anatase-type SnO₂ by PET-MAD-S 1.6 (machine-learned potential) → volume per atom 13.7 Å^3/atom [measured: SnO2 (P42/mnm): volume 11.91 Å³/atom (diffraction)]
Cd2Zn2Se2TeS (space group P3m1), 1 + 1 superlattice by MACE-MPA-0+D3(BJ) (machine-learned potential) → volume per atom 26.3 Å^3/atom